DFT results

crystal	space group	system	functional	B0 [GPa]	measured
AlCoGeO₅	Cc	spin polarisation off	r2SCAN	241	-
Mo₃O₈	C2/m	-	r2SCAN+U	25	-
Co₅Ir₁₃Mn₂	P4/mmm	-	r2SCAN	281	-
B₄ReY	Pbam	-	r2SCAN	238	-
gamma-P3N5	Imm2	-	r2SCAN	146	bulk modulus 130.3 GPa (powder, high-pressure XRD)
pyrochlore neodymium iridate	-	-	PBEsol	211	-
CaO₈P₂Zr	I4̄m2	-	r2SCAN	160	-
Pd4Bi	R-3m	-	r2SCAN	150	-
BaPdCu	Imma	-	r2SCAN+rVV10	72	-
CuNiO₂	C2/m	-	r2SCAN+U+rVV10	180	-
zinc-blende GeSn	-	-	r2SCAN+rVV10	57	-
BIn₃O₆	Pnma	-	r2SCAN	169	-